Li (Im-3m); DFT-PBE; lattice constant a 3.432 Å [measured: a = 3.511 Å (293 K, diffraction)]
SnGeSi (Cm, #8), (010)-oriented surface, film thickness: 6.3 Å, termination: H; HSEsol; ionisation energy 5.2 eV
Pb2SnS2Te (C2, #5); DFT-PBE; mean atomic volume 30 Å^3/atom
BiSeI (Pnma), (010) surface, 6.3 Å film; DFT-PBE; E_surf 0.3 J m-2